1. Ga$_2$Mg in R$\bar{3}$m: TM calculated E$_{gap}$ 0.00 eV
2. MgTe in Pmmn: HSE06 calculated E$_{gap}$ 3.17 eV [observed: MgTe (F-43m): band gap 3.67 eV (2 K)]